DFT results

r²SCAN+rVV10 run on Cs3Li2Hf2Cl13 (C2) finished: volume = 27.8 Å³ per atom
r²SCAN+U run on Fe₂OF₃ (C2/m) finished: volume = 12.4 Å³ per atom
r2SCAN run on BaPdRuO₅ (Cmcm) finished: volume = 13.7 Å³ per atom
r2SCAN run on Li₂Au₂Si (Fdd2) finished: volume = 18.8 Å³ per atom
r2SCAN run on LaGdRh2Sn4 (Amm2) finished: volume = 24.3 Å³ per atom
PBE run on CsKPd (Pnma) finished: volume = 41.4 Å³ per atom
r2SCAN run on MnFeSc2O6 (P21/c) finished: volume = 10.2 Å³ per atom
r²SCAN+U run on Na2Fe(CO3)2 (P-1) finished: volume = 10.6 Å³ per atom
r2SCAN run on V₃Cr₃Si₂ (R32) finished: volume = 11.9 Å³ per atom
r2SCAN run on LaPt₂Si (Pnma) finished: volume = 19.2 Å³ per atom
r2SCAN run on YCoSn (F4̄3m) finished: volume = 22.9 Å³ per atom
r2SCAN run on KRuF₅ (C2/m) finished: volume = 15.7 Å³ per atom
r2SCAN run on cubic potassium fluorosilicate (Fm3̄m) finished: volume = 14.4 Å³ per atom [experimental value: volume 14.99 Å³/atom (diffraction)]
r2SCAN run on Rb₂LiTlF₆ (Fm3̄m) finished: volume = 15.3 Å³ per atom
r²SCAN+rVV10 run on Rb₂CdP₂O₇ (P2₁/c) finished: volume = 17.0 Å³ per atom
r2SCAN run on Fe₄ZrN₅ (I4̄m2) finished: volume = 11.8 Å³ per atom
r²SCAN+U run on Ba₂CoSbO₆ (P6₃mc) finished: volume = 13.7 Å³ per atom
r²SCAN+rVV10 run on Ba₂BeAs₂ (Pnnm) finished: volume = 32.5 Å³ per atom
r2SCAN run on RbMn₂I₅ (C2) finished: volume = 43.4 Å³ per atom
PBE run on FeZrOF5 (Imma) finished: volume = 18.4 Å³ per atom
r2SCAN run on PrMn2Si2 (I4/mmm) finished: volume = 18.1 Å³ per atom [experimental value: volume 17.05 Å³/atom (diffraction)]
r²SCAN+rVV10 run on PbCl₂·2H₂O (P1), NSP calculation finished: volume = 16.3 Å³ per atom
r²SCAN+rVV10 run on Li₃ZnInSi₂ (R3m) finished: volume = 16.2 Å³ per atom
r2SCAN run on Cr₂NbWO₈ (Cm) finished: volume = 12.4 Å³ per atom
r2SCAN run on Ni₇Se₆ (P6̄2m) finished: volume = 15.6 Å³ per atom
r²SCAN+U+rVV10 run on Rb₂Mn₂Pd₃Br₁₂ (P2₁/m) finished: volume = 31.2 Å³ per atom
PBE run on InGaS₃ (Cmc2₁) finished: volume = 22.8 Å³ per atom
PBE run on Ag₂Se₇S₁₁ (P1) finished: volume = 33.3 Å³ per atom
r²SCAN+rVV10 run on Fe₂CoPt (P4/mmm) finished: volume = 12.6 Å³ per atom
r2SCAN run on VW₂Os (P4₂/mmc) finished: volume = 15.0 Å³ per atom
r²SCAN+rVV10 run on NaNdS₂ (R3̄m) finished: volume = 24.0 Å³ per atom
r²SCAN+rVV10 run on AgBa₂NbO₆ (I4/m) finished: volume = 14.3 Å³ per atom